{"formula": "tetragonal AsS4Sc", "sg": "I-4, No. 82", "xc": "SCAN+rVV10", "volume [Å³ per atom]": 24.8}
{"formula": "monoclinic C28H18N2O2", "sg": "P21/c, No. 14", "case": "under an applied pressure of 1.5 GPa", "xc": "r2SCAN+D3(BJ)", "volume [Å³ per atom]": 8.5, "observed": "C28H18N2O2 (P21/c) at ambient pressure: volume = 9.75 Å³/atom (296 K, diffraction)"}